DFT results

r2SCAN meta-GGA predicts that Gd2AuGe (Amm2) has a magnetic moment per atom of 3.67 μB per atom.
GGA-PBE predicts that Na3YCl6 (R-3) has a computed bandgap of 5.28 eV.
r2SCAN meta-GGA gives ScCoInAl4 (P4/mmm) a G of 70 GPa and an elastic modulus (E) of 171 GPa.
GGA-PBE predicts that CrVBO7 (P21) has a mean atomic volume of 16.0 Å^3/atom.
HSE06 hybrid DFT predicts that NaVWO6 (P-1) has a computed bandgap of 4.45 eV.
r²SCAN+U gives Na1.5Li1.5CrF6 garnet (remark: the magnetic order is undecided) a magnetic moment per atom of 0.30 μB per atom.
GGA-PBE predicts that LaSe3 (Pm-3m) has a D_calc of 6.59 g/cm^3, an energy relative to competing phases of 377 meV/atom, an E_coh of 3.97 eV atom⁻¹ and a DOS at the Fermi level of 0.73 per eV per atom.
a learned potential, on a structure that the potential relaxed and DFT didn't predicts that BiZnO2Cl (P4mm) has a volume after relaxation with a machine-learning interatomic potential instead of DFT of 17.55 Å^3/atom, an E_f (MLIP energy and geometry, not DFT-relaxed) of -1.475 eV atom⁻¹ and a ML-potential decomposition energy (negative if stable, structure relaxed by the potential and not by DFT) of 26 meV/atom.
r2SCAN meta-GGA gives AgReO4 (I-42m) a heat of formation of -1.37 eV atom⁻¹. Measurements on AgReO4 (I41/a) find a formation enthalpy of -176 kcal/mol (298 K).
DD-r²SCANH with spin-orbit coupling predicts that PbSO4 (Cmcm) has a computed bandgap of 6.73 eV.
r2SCAN meta-GGA gives Li2Fe(SO4)2 (P21/c) a mean atomic volume of 11.7 Å^3/atom.
r²SCAN+rVV10 predicts that Ni8Te (I4/mmm) has a mean atomic volume of 11.4 Å^3/atom.
GGA-PBEsol predicts that 1T-Ta2CS2 (P-3m1) has an intrinsic (phonon-limited) resistivity along the easy transport direction at 300 K of 30.94 μΩ cm, a ratio of the largest to the smallest principal resistivity of 16.77 and a resistivity of a square wire of width 8 nm at 300 K of 43.3 μΩ cm.
r2SCAN meta-GGA gives Cr2Se2Br (Pnma) a heat of formation of -0.83 eV atom⁻¹.
r²SCAN+U predicts that SrCaVO4 (C2) has a heat of formation of -3.01 eV atom⁻¹.
GGA-PBE gives Rb4KMnS4 (C2/c) a D_calc of 2.64 g/cm^3 and an E_coh of 3.00 eV atom⁻¹.
r2SCAN meta-GGA predicts that TiTaN2 (R-3m) has a G of 165 GPa and an elastic modulus (E) of 422 GPa.
r2SCAN meta-GGA predicts that UCuSn (P63mc) has a largest local moment of 2.60 μB, a saturation magnetization of 0.00 T, a Fermi-level spin polarization magnitude of 0.0 % and a ferromagnetic stabilization energy relative to the lowest competing magnetic order of -16 meV per magnetic atom.
GGA-PBE predicts that CaIr2Si2 (I4/mmm) has a magnetic moment per atom of 0.00 μB per atom.
vdW-DF3-opt2 gives SrI2 (P21/c) a mean atomic volume of 40.6 Å^3/atom. As measured, SrI2 (Pbca) has a volume of 41.45 Å³/atom (diffraction).
r2SCAN meta-GGA gives Ta2WC3 (P63/mmc) (spin-unpolarized) a computed bandgap of 0.00 eV.
r²SCANh predicts that LaCoO3 (P-1) has a saturation magnetization of 0.41 T and a ferromagnetic stabilization energy relative to the lowest competing magnetic order of 24 meV per magnetic atom. In experiments on LaCoO3 (phase not stated), the saturation moment per atom is 0.14 μB (epitaxial film under tensile strain).
r2SCAN meta-GGA predicts that LaCoSi (P4/nmm) has a heat of formation of -0.64 eV atom⁻¹.
r²SCAN+U gives Ba4FeO5 (Pmmm) a computed lowest direct bandgap of 1.24 eV.